With r2SCAN meta-GGA, we obtain for monoclinic Ca<sub>3</sub>V<sub>2</sub>O<sub>8</sub> (C2/m, #12) a directionally averaged hole effective mass (harmonic mean) of 2.351 m₀. With DFT-LDA, we obtain for monoclinic GaBr<sub>2</sub> (Cm, #8) a directionally averaged hole effective mass (harmonic mean) of 0.668 m₀. Calculations on monoclinic In<sub>2</sub>AlP<sub>2</sub>As (Cm, #8) with DFT (PBEsol) yield a directionally averaged hole effective mass (harmonic mean) of 0.167 m₀. With revTPSS, we obtain for tetragonal KLiSn<sub>4</sub>Cl<sub>10</sub> (I422, #97) (at 3 GPa) a directionally averaged hole effective mass (harmonic mean) of 1.006 m₀. Calculations on trigonal PbV<sub>2</sub>O<sub>6</sub> (P-31m, #162) with DFT (PBEsol) (remark: doubtful: the gap is so narrow that the bands may be inverted) yield a directionally averaged hole effective mass (harmonic mean) of 0.624 m₀. With DFT (PBEsol), we obtain for monoclinic Cu<sub>4</sub>CdSi<sub>2</sub>S<sub>7</sub> (C2, #5) a directionally averaged hole effective mass (harmonic mean) of 0.438 m₀. Calculations on tetragonal CH<sub>4</sub>N<sub>2</sub>Se (P-42<sub>1</sub>m, #113) (+2% biaxial strain in the (001) plane) with r2SCAN+D3(BJ) (remark: doubtful) yield a directionally averaged hole effective mass (harmonic mean) of 2.307 m₀. With r2SCAN+D3(BJ), we obtain for C28H18P6 (P-1) (remark: doubtful) a directionally averaged hole effective mass (harmonic mean) of 0.597 m₀. With WC, we obtain for trigonal LaScAl<sub>2</sub>O<sub>6</sub> (P-3m1, #164) a directionally averaged hole effective mass (harmonic mean) of 1.685 m₀. With r2SCAN meta-GGA, we obtain for rhombohedral Y<sub>3</sub>ScO<sub>6</sub> (R3, #146) (remark: doubtful) a directionally averaged hole effective mass (harmonic mean) of 2.533 m₀. With DFT (PBEsol), we obtain for cubic CsPbBr<sub>3</sub> (-1.5% uniaxial strain along [001]) a directionally averaged hole effective mass (harmonic mean) of 0.127 m₀, a strain energy of 1.578 meV/atom and a longitudinal stress in uniaxial tension (+) or compression (−) of -0.820 GPa. As measured, unstrained CsPbBr3 (Pnma) has a hole mass of 0.24 m_e (single crystal, angle-resolved photoelectron spectroscopy). Calculations on monoclinic BiSbSe<sub>3</sub> (P2<sub>1</sub>/m, #11) with AM05 (remark: doubtful) yield a directionally averaged hole effective mass (harmonic mean) of 1.163 m₀. With MS2, we obtain for orthorhombic GeS (+3.6% shear strain between [100] and [010]) a directionally averaged hole effective mass (harmonic mean) of 1.032 m₀. Measurements on unstrained GeS (orthorhombic layered, Pnma) find a hole mass of 2.44 m_e (along c, 77 K, ARPES). With r2SCAN meta-GGA, we obtain for BaSrSn2Br12 (R-3m) a directionally averaged hole effective mass (harmonic mean) of 2.536 m₀. With DFT (PBEsol), we obtain for rhombohedral Pb<sub>4</sub>MgSe<sub>4</sub>Te (R3m, #160) (remark: doubtful: the gap is so narrow that the bands may be inverted) a directionally averaged hole effective mass (harmonic mean) of 0.107 m₀. Calculations on hexagonal CsBrCl<sub>2</sub> (P6<sub>3</sub>/mmc, #194) (+1% biaxial strain in the (0001) plane) with DFT (PBEsol) (remark: doubtful) yield a directionally averaged hole effective mass (harmonic mean) of 2.105 m₀. Calculations on monoclinic Sr<sub>3</sub>N<sub>2</sub> (C2/m, #12) (-1.5% uniaxial strain along [100]) with r2SCAN meta-GGA yield a directionally averaged hole effective mass (harmonic mean) of 1.460 m₀, a strain energy of 0.644 meV/atom and a longitudinal stress in uniaxial tension (+) or compression (−) of -0.593 GPa. Calculations on trigonal H<sub>2</sub>Ca<sub>2</sub>O<sub>3</sub> (P-3m1, #164) (+0.8% uniaxial strain along [11-20]) with r2SCAN+rVV10 (remark: doubtful) yield a directionally averaged hole effective mass (harmonic mean) of 1.472 m₀. Calculations on monoclinic SbAlI<sub>6</sub> (C2/m, #12) with AK13 (remark: doubtful) yield a directionally averaged hole effective mass (harmonic mean) of 2.660 m₀. With r2SCAN meta-GGA, we obtain for rhombohedral Lu<sub>4</sub>Sn<sub>3</sub>PbO<sub>14</sub> (R-3m, #166) a directionally averaged hole effective mass (harmonic mean) of 1.091 m₀. Calculations on Ga3AlP4 (Cm) with r2SCAN meta-GGA yield a directionally averaged hole effective mass (harmonic mean) of 0.320 m₀. With MVS, we obtain for tetragonal K<sub>2</sub>InBr<sub>4</sub>Cl (I4mm, #107) (remark: doubtful) a directionally averaged hole effective mass (harmonic mean) of 1.807 m₀. Calculations on trigonal Sr<sub>3</sub>MgFe<sub>2</sub>O<sub>9</sub> (P-3m1, #164) (-4.5% biaxial strain in the (0001) plane, other dimensions held) with DFT (PBEsol) yield a directionally averaged hole effective mass (harmonic mean) of 1.108 m₀, a largest atomic spin magnetic moment of 2.154 μB, a strain energy of 61.57 meV/atom and a mean biaxial stress (tension positive) of -21.33 GPa. With DFT (PBEsol), we obtain for rhombohedral Hf<sub>3</sub>Ti<sub>2</sub>O<sub>10</sub> (R-3m, #166) a directionally averaged hole effective mass (harmonic mean) of 0.700 m₀. With DFT (PBEsol), we obtain for orthorhombic Sc<sub>3</sub>SbIn<sub>2</sub>F<sub>14</sub> (Imm2, #44) (at 15 GPa) a directionally averaged hole effective mass (harmonic mean) of 3.552 m₀. With BLYP+D3(BJ), we obtain for tetragonal Mg<sub>2</sub>SnSiAs<sub>4</sub> (I-4, #82) (-1% biaxial strain in the (100) plane) a directionally averaged hole effective mass (harmonic mean) of 0.254 m₀. Calculations on Sr2CdZnO2S2 (P3m1) with LDA+U yield a directionally averaged hole effective mass (harmonic mean) of 0.571 m₀. With HSE06 hybrid DFT, we obtain for tetragonal Ba<sub>4</sub>SnF<sub>10</sub> (I4/m, #87) (remark: doubtful) a directionally averaged hole effective mass (harmonic mean) of 5.678 m₀. Calculations on trigonal GaAlPAs (P3m1, #156) (+3% biaxial strain in the (0001) plane, other dimensions held) with DFT (PBEsol) yield a directionally averaged hole effective mass (harmonic mean) of 0.171 m₀, a strain energy of 21.33 meV/atom and a mean biaxial stress (tension positive) of 5.106 GPa. Calculations on triclinic C<sub>10</sub>H<sub>14</sub>O<sub>4</sub>Pt (P-1, #2) (at 3 GPa) with mBJ yield a directionally averaged hole effective mass (harmonic mean) of 1.820 m₀. With HLE17, we obtain for tetragonal K<sub>2</sub>CaTa<sub>2</sub>O<sub>7</sub> (I4/mmm, #139) (remark: doubtful) a directionally averaged hole effective mass (harmonic mean) of 2.587 m₀. Calculations on chalcopyrite AgGaS2 (I-42d) with DFT (PBEsol) yield a directionally averaged hole effective mass (harmonic mean) of 0.353 m₀.